{"formula": "Ge1 Sb2 Se2 Te2", "sg": "R-3m", "case": "(0001) biaxial strain, ε_∥ = +3%, ε_⊥ = 0", "xc": "DFT (r2SCAN)", "mean nearest-neighbour distance [Å]": 2.953, "min. Ge–1NN distance [Å]": 2.878, "maximum distance from Ge to its first-shell neighbors [Å]": 2.878}
{"formula": "CoCu", "sg": "R-3m", "xc": "WC", "net magnetization [μB/atom]": 0.8}
{"formula": "Al1 Bi2 O6 Sc1", "sg": "P4/mmm", "xc": "PBE0", "computed min. direct gap [eV]": 2.813}
{"formula": "ferroelectric lithium metaniobate", "case": "(10-10) in-plane biaxial strain of -1.5%", "measured": "unstrained LiNbO3 (R3c): volume = 10.62 Å³/atom (293 K, diffraction)", "xc": "DFT-LDA", "mean atomic volume [Å^3/atom]": 10}
{"formula": "wurtzite magnesium monoxide", "case": "(0001) biaxial strain, ε_∥ = +2.25%, ε_⊥ = 0", "measured": "unstrained MgO (rock-salt, Fm-3m): band gap = 8.0 eV (approximate value)", "xc": "PBE+D3", "computed min. direct gap [eV]": 2.818}
{"formula": "ordered Zr0.5Ti0.5VCo2Si2", "sg": "Pm", "xc": "DFT (PBE)", "lattice parameter a [Å]": 6.135, "lattice parameter b [Å]": 3.660, "lattice parameter c [Å]": 6.944, "density ρ [g/cm3]": 6.274, "mean nearest-neighbour distance [Å]": 2.370, "∠(a, c) of the conventional cell [deg]": 90.36}
{"formula": "Ca1 Hg2 P2", "sg": "I4/mmm", "case": "using the CaHg2As2 cell parameters", "xc": "DFT-LDA", "remark": "doubtful: it relaxed to a cell whose proportions differ from the given one's by over 8%", "density of states N(E) averaged over approximately E_F ± 0.2 eV [states/eV per atom]": 0.472}
{"formula": "ScGaAl2N4", "sg": "Pm", "xc": "PET-MAD-S 1.6 (machine-learned potential)", "incompressibility [GPa]": 182}
{"formula": "double perovskite Cs2AgAsCl6", "sg": "Fm-3m", "xc": "LAK", "mean atomic volume [Å^3/atom]": 29}
{"formula": "CaCu5-type LaCo5", "sg": "P6/mmm", "measured": "saturation moment per atom = 1.21 μB", "xc": "DFT (PBE)", "net magnetization [μB/atom]": 1.2}
{"formula": "ordered Mg0.5Zn0.5O", "sg": "P3m1", "case": "uniaxial strain ∥ [0001]: +3.6%", "measured": "Mg0.5Zn0.5O (alloy, P63mc): band gap = 4.5 eV (film)", "xc": "HSE06@PBE", "computed band-gap energy [eV]": 3.3}
{"formula": "Ca1 Mn1 Se3", "sg": "I4/m", "xc": "SevenNet-l3i5 (machine-learned potential)", "remark": "not the ground state; doubtful: it relaxed to a cell whose proportions differ from the given one's by over 8%", "mean atomic volume [Å^3/atom]": 23}
{"formula": "ordered Cd0.75Zn0.25Te", "sg": "Cmmm", "xc": "DFT (PBEsol)", "density of states N(E) averaged over approximately E_F ± 0.2 eV [states/eV per atom]": 0.327}
{"formula": "O5 Ta1 V1", "sg": "C2/m", "case": "using the TaNbO5 cell parameters", "xc": "DFT (PBE)", "computed min. direct gap [eV]": 1.071}
{"formula": "matlockite (PbFCl)", "xc": "SCAN", "harmonic mean of the directional hole effective masses [m0]": 1.528}
{"formula": "As2 Mg2 Sr1", "sg": "P-3m1", "xc": "DFT-LDA", "mean atomic volume [Å^3/atom]": 24}